DFT results

Calculations on Ti2Tl (I4/mmm) with LDA yield a calculated band gap of 0.0 eV.
Calculations on Au4SnSb (P4mm) with MACE-MPA-0 (machine-learned potential) yield a volume of 21 Å³/atom.
Calculations on cubic monocalcium aluminate (Fd-3m) with SevenNet-l3i5+D3(BJ) (machine-learned potential) yield a volume of 11 Å³/atom. When CaAl2O4 (P21/c) is measured, the volume is 12.73 Å³/atom (diffraction).
With r²SCAN, we obtain for monoclinic silver carbonate (P21/m) (at p = 2.5 GPa) a longest distance from C to its first shell of neighbours of 1.296 Å and a change in volume of -4.483 %.
With r²SCAN, we obtain for CaBiS3 (C2/m) (on the lattice of CaBiSe3) a lowest optical phonon at the zone centre (negative if imaginary) of -68.75 cm⁻¹.
Calculations on WAu (Cmme) (on the lattice of NbAu) with HSE06 yield a calculated band gap of 0.0 eV.
Calculations on cubic TaNb (Fd-3m) with LAK yield a density of states within about 0.2 eV of the Fermi level of 1.442 states/eV per atom and a mean Fermi velocity of 5.191 10⁵ m/s.
Calculations on Rh2AlB2 (I4/mmm) with r²SCAN+D3(BJ)-ATM yield a formation energy of -0.5 eV/atom.